DFT results

When unstrained Ta2O5 (Amm2) is measured, the band gap is 4.0 eV (powder, diffuse reflectance). Calculations on ditantalum pentoxide (Ta<sub>2</sub>O<sub>5</sub>) (Cmmm) (uniaxial [010] strain of +2%, laterally clamped) with PBE0+D3(BJ) yield a calculated E<sub>g</sub> (direct) of 4.965 eV.
Calculations on ordered GeS<sub>0.5</sub>Te<sub>0.5</sub> (Cm) ((100) in-plane biaxial strain of -1.5%) with revPBE yield a calculated band gap of 0.42 eV.
With HSE06, we obtain for ordered Sn<sub>0.5</sub>Ge<sub>0.25</sub>Si<sub>0.25</sub> (P-4m2) (at a pressure of 3 GPa) a calculated E<sub>g</sub> (direct) of 0.939 eV.
With LDA, we obtain for Si<sub>4</sub>C<sub>3</sub>Ge (P-4m2) a cell volume per atom of 12.0 Å³ per atom.
With LDA, we obtain for Ti<sub>2</sub>CN (R-3m) ((0001) in-plane biaxial strain of +1.5%) a density of electronic states g(E) within roughly 0.2 eV on either side of the Fermi level of 0.318 states/eV per atom, an average v<sub>F</sub> of 6.065 10⁵ m/s, a ΔE vs. the undeformed cell of 8.067 meV per atom and an avg. in-plane stress (+ = tension) of 9.176 GPa.
Measurements on GeO2 (amorphous) find a formation enthalpy of -128.3 kcal/mol (298 K, glass). With MACE-MPA-0+D3(BJ) (machine-learned potential), we obtain for ideal beta-cristobalite germanium(IV) oxide a ΔE<sub>f</sub> of -1.67 eV per atom.
Calculations on InScPBr (P4mm) with rev-vdW-DF2 yield a lattice parameter along the a axis of 3.629 Å, a c lattice constant of 8.417 Å, a mass per unit volume of 4.055 g/cc and a mean nearest-neighbour distance of 2.801 Å.
Calculations on SnSi<sub>2</sub> (I-4m2) (+1.6% biaxial strain parallel to (110), zero out-of-plane strain) with GFN1-xTB (tight binding) (remark: without LO-TO splitting) yield a top zone-centre optical mode of 412 1/cm.
With PBE, we obtain for ordered Ge<sub>0.5</sub>Si<sub>0.5</sub>O<sub>2</sub> (P6<sub>3</sub>) a m<sub>e</sub>* of 0.54 m0.
With r²SCAN, we obtain for ordered NiGe<sub>0.125</sub>Si<sub>0.875</sub> (Cm) ((001) in-plane biaxial strain of +1.6%) a lattice parameter along the a axis of 11.38 Å, a unit-cell parameter b of 6.771 Å, a c lattice constant of 5.082 Å, a mass per unit volume of 6.263 g/cc, a mean nearest-neighbour distance of 2.278 Å and a minimum distance from Ge to its nearest neighbors of 2.325 Å.
Calculations on Mg10AlAs (Amm2) (-2.4% uniaxial strain along [010]) with MS2 yield a density of electronic states g(E) within roughly 0.4 eV on either side of the Fermi level of 0.380 states/eV per atom.
Calculations on B2 IrAl (Pm-3m) with PBE yield a cell volume per atom of 13.7 Å³ per atom.
Measurements on unstrained Al2O3 (α (sapphire), R-3c) find a band gap of 8.8 eV. Calculations on aluminum(III) oxide (Al<sub>2</sub>O<sub>3</sub>) (R-3) ((0001) in-plane biaxial strain of -3%) with HSE06 yield a calculated E<sub>g</sub> (direct) of 8.061 eV.
Calculations on a sheet of ScSbSe2Te with HSE06 (remark: doubtful) yield a CBM depth below vacuum of 3.65 eV.
With PW91, we obtain for AuIn (P3m1) (-3% biaxial strain parallel to (0001), zero out-of-plane strain) a density of electronic states g(E) within roughly 0.4 eV on either side of the Fermi level of 0.329 states/eV per atom.
Calculations on AgCu<sub>2</sub>Sb (F-43m) (at a pressure of 6 GPa) with r²SCAN yield a lattice parameter along the a axis of 6.316 Å, a mass per unit volume of 9.406 g/cc, a mean nearest-neighbour distance of 2.735 Å, a minimum distance from Ag to its nearest neighbors of 2.735 Å, a largest Ag–ligand distance in the first coordination shell of 2.735 Å and a relative volume variation of -5.161 %.